Computed values

crystal & space group & theory & remark & result & measured \\
\hline
VPtS2Se2 & P2/m & r2SCAN+rVV10 & doubtful: it includes the strain energy of another functional's geometry & formation energy -0.64 eV/atom & - \\
Sr2Ta2O7 & Fd-3m & HSE06@PBE & - & calculated band gap 3.54 eV & Sr2Ta2O7 (Cmcm): band gap = 4.6 eV (powder) \\
ordered Si0.5Ge2.5C & P3m1, No. 156 & GFN1-xTB (tight binding) & - & volume 19.2 Å³/atom & - \\
iron nitride Fe4N & Pm-3m, No. 221 & PBEsol & - & volume 10.1 Å³/atom & Fe4N (P-43m): volume = 10.89 Å³/atom (diffraction) \\